Computed values

silicon(IV) oxide (SiO2) (P6_222), -0.75% biaxial strain in the (10-10) plane
functional: GGA-PBEsol
volume per atom: 13.7 Å3/atom
observed: unstrained SiO2 (P6222): volume 13.23 Å³/atom (diffraction)